Simulation summary

CCdN₂ (R3̄m)
functional: OFR2
mean atomic volume: 13 Å3/atom
experimental value: volume = 13.10 Å³/atom (diffraction)

zinc-blende HgTe, +0.5% biaxial strain in the (110) plane
functional: vdW-DF3-opt2
mean atomic volume: 36 Å3/atom
experimental value: unstrained HgTe (F-43m): volume = 33.70 Å³/atom (diffraction)

CaZnO2 (P3121)
functional: optB86b-vdW
mean atomic volume: 14 Å3/atom

NbMoRhAl5 (Pmm2)
functional: r²SCAN
mean atomic volume: 15 Å3/atom

Hg₃S₄Zn (Amm2), at 2 GPa
functional: r²SCAN
mean atomic volume: 24 Å3/atom

Ba2SrWO6 (Fm-3m)
functional: GGA-PBEsol
mean atomic volume: 16 Å3/atom

InGa (Cmcm)
functional: GAM
remark: doubtful: it relaxed to a cell whose proportions differ from the given one's by over 8%
mean atomic volume: 23 Å3/atom

AuCu (R3̄m)
functional: EAM (force field)
mean atomic volume: 15 Å3/atom
experimental value: AuCu (P4/mmm): volume = 14.39 Å³/atom (diffraction)

HNaSeZn (R3̄m)
functional: rev-vdW-DF2
mean atomic volume: 19 Å3/atom

Al4CS4 (Cmc21)
functional: rMS-RPBEl
mean atomic volume: 20 Å3/atom

AgHg₂InS₂Se₂ (Cm)
functional: r2SCAN+SOC
mean atomic volume: 27 Å3/atom

GaNbO₆Sr₂ (Fm3̄m)
functional: r2SCAN+D3(BJ)-ATM
mean atomic volume: 12 Å3/atom

Rb2PdF5 (P4/mmm), at 2.5 GPa
functional: GGA-PBEsol
mean atomic volume: 17 Å3/atom

Mo2Pb3Sb (Fmm2)
functional: PET-OMat-S (machine-learned potential)
mean atomic volume: 23 Å3/atom

Cu₂GaZr (Fm3̄m)
functional: r²SCAN
mean atomic volume: 15 Å3/atom

BrCl₃CsOV (P1)
functional: DFT-LDA
mean atomic volume: 25 Å3/atom

Ta2Zr2Ru (I4/mmm)
functional: MACE-MPA-0 (machine-learned potential)
mean atomic volume: 19 Å3/atom

CGeSi₆ (R3m)
functional: GFN1-xTB (tight binding)
mean atomic volume: 20 Å3/atom

BrCl₂Cs (R3̄m)
functional: PET-MAD-S 1.6 (machine-learned potential)
mean atomic volume: 34 Å3/atom

Zr3Mn3Co3SiGe2 (Imm2)
functional: r²SCAN
mean atomic volume: 13 Å3/atom

S₂Se₂TeZn₅ (Imm2)
functional: r2SCAN+rVV10
mean atomic volume: 22 Å3/atom

Ag2CdGeTe2Se2 (C2), -1.5% biaxial strain in the (100) plane
functional: HSE
mean atomic volume: 29 Å3/atom

Si₂Sn₃ (Imm2), +0.5% uniaxial strain along [010]
functional: HSE
mean atomic volume: 29 Å3/atom

2H-S₂Ta, +3% biaxial strain in the (0001) plane
functional: rev-vdW-DF2
mean atomic volume: 20 Å3/atom
experimental value: unstrained S2Ta (P63/mmc): volume = 19.18 Å³/atom (diffraction)